DFT results

compound & space group & case & method & cell volume per atom [Å^3/atom] & lab value \\
\hline
Ba2Ca2ZnCdS6 & Amm2 & - & mBEEF & 26.3 & - \\
Ba2Mg3Ge & R-3m, rhombohedral & - & PBEsol & 28.8 & - \\
rhombohedral BaTiO3 & R3m & +0.8% biaxial strain in the (0001) plane & r2SCAN & 13.2 & unstrained BaTiO3 (R3m): volume = 12.85 Å³/atom (diffraction) \\
Si2C3 & I-4m2, tetragonal & at 2.5 GPa & PBEsol & 9.3 & - \\